1. δ-titanium(III) nitride: r2SCAN intrinsic resistivity at 300 K 16.8 micro-ohm cm [experiment: resistivity 25 μΩ cm (rock-salt)]
2. YP (yttrium(III) phosphide) (Fm-3m, no. 225): PBEsol (remark: doubtful) intrinsic resistivity at 300 K 18.9 micro-ohm cm
3. Ni3Si (trinickel silicide) (Pm-3m, no. 221): r2SCAN (remark: doubtful) intrinsic resistivity at 300 K 37.5 micro-ohm cm [experiment: resistivity 80 μΩ cm (295 K, lower end of the range 80–90 quoted in a review's table)]
4. hcp titanium: PBEsol intrinsic resistivity at 300 K 52.1 micro-ohm cm [experiment: resistivity 42 μΩ cm (α hcp)]
5. NbGa3 (I4/mmm), -1.5% biaxial strain in the (001) plane: PBEsol intrinsic resistivity at 300 K 20.0 micro-ohm cm
6. Ti2CN (P4/nmm, no. 129), superlattice, 2/2 stacking: PBEsol intrinsic resistivity at 300 K 15.3 micro-ohm cm
7. HfTaC2 (P4/nmm, no. 129), superlattice, 2/2 stacking: PBEsol intrinsic resistivity at 300 K 22.8 micro-ohm cm
8. Pt2Si (I4/mmm), at 6 GPa: PBEsol intrinsic resistivity at 300 K 3.9 micro-ohm cm [experiment: Pt2Si (I4/mmm): resistivity 35.2 μΩ cm (film, 295 K, four-point probe)]
9. face-centered tetragonal indium metal, at a pressure of 1.5 GPa: PBEsol intrinsic resistivity at 300 K 6.4 micro-ohm cm [experiment: In (body-centred tetragonal, I4/mmm) at ambient pressure: resistivity 8.37 μΩ cm (293 K)]
10. CoAgAl2 (Fm-3m, no. 225): PBEsol intrinsic resistivity at 300 K 14.3 micro-ohm cm
11. L10 TiGa (P4/mmm, no. 123): PBEsol intrinsic resistivity at 300 K 15.7 micro-ohm cm
12. Pd (Fm-3m), +1.5% biaxial strain in the (001) plane: PBEsol intrinsic resistivity at 300 K 8.4 micro-ohm cm [experiment: unstrained Pd (Fm-3m): resistivity 10.8 μΩ cm (293 K)]